Calculated properties

1. intermetallic LiTiRhPb (F-43m, No. 216), +1% uniaxial strain along [001], other dimensions held: r²SCAN lowest q = 0 optical phonon frequency ν_opt (minus sign if imaginary) 157.9 1/cm, mean clamped-ion dielectric constant 21.40, n_∞ (orientational average) 4.626
2. C1 Si1 (P4_2/mnm, No. 136): rev-vdW-DF2 (remark: without LO-TO splitting) maximum zone-center phonon frequency (no LO-TO splitting) 896 1/cm [measured: C1 Si1 (3C (zinc blende), F-43m): highest zone-centre phonon 797.5 cm⁻¹ (292 K, FTIR reflectance)]
3. Br5 I1 Na2 Pt1 (P1, No. 1): r²SCAN+D3(BJ) Γ-point frequency of the computational cell's topmost phonon branch 226.2 1/cm, ΔE_mix vs. R-3 Na2PtI6 and R-3 Na2PtBr6 2.096 meV/atom
4. intermetallic NiCuIn4 (P4/mmm, No. 123): PET-OMat-S (machine-learned potential) lowest q = 0 optical phonon frequency ν_opt (minus sign if imaginary) 67.24 1/cm
5. chalcopyrite CdSnAs2, -0.8% biaxial strain in the (110) plane: HSEsol calculated smallest direct gap 0.215 eV [measured: unstrained CdSnAs2 (chalcopyrite, I-42d): band gap 0.26 eV]
6. intermetallic TiCoAuGa (I-4m2, No. 119), at 4 GPa: PET-OMat-S (machine-learned potential) (remark: doubtful: it relaxed to a cell whose proportions differ from the given one's by over 8%; without LO-TO splitting) maximum zone-center phonon frequency (no LO-TO splitting) 258 1/cm
7. intermetallic TiRu2PtAl2 (Cmmm, No. 65): PET-OMat-S (machine-learned potential) (remark: without LO-TO splitting) maximum zone-center phonon frequency (no LO-TO splitting) 336 1/cm
8. Ti2TaVC2 (titanium tantalum vanadium carbide) (Cm, No. 8): GGA-PBEsol atomic volume 12.5 Å^3/atom
9. ordered Sc0.25Ga0.25Al0.5N (P4mm, No. 99): r²SCAN (remark: doubtful) electron effective mass m* 0.28 m_0
10. ordered HgS0.25Se0.25Te0.5 (P3m1, No. 156): Stillinger-Weber (force field) atomic volume 29.9 Å^3/atom
11. intermetallic Zn3Al (C2/m, No. 12), +2% biaxial strain in the (010) plane, other dimensions held: r²SCAN+D4 (remark: doubtful) elastic strain energy 7.979 meV/atom
12. Y2SnGe (Pm): GGA-PBEsol calculated band gap E_g 0.00 eV
13. Cd1 Ga1 Sb1 Se1 (R3m, No. 160): PET-OMat-S (machine-learned potential) lowest q = 0 optical phonon frequency ν_opt (minus sign if imaginary) 36.75 1/cm
14. ordered Mg2CuSn0.5Ge0.5 (P-6m2, No. 187): GGA-PBEsol (remark: without LO-TO splitting) maximum zone-center phonon frequency (no LO-TO splitting) 282 1/cm
15. Pb3Sn2SeTe4 (I4mm): MS-B86bl orientationally averaged effective hole mass (harmonic average) 0.183 m_0
16. BaAg2Si2 (barium silver silicide) (I4/mmm, No. 139), +2% biaxial strain in the (110) plane: HISS lowest q = 0 optical phonon frequency ν_opt (minus sign if imaginary) 65.49 1/cm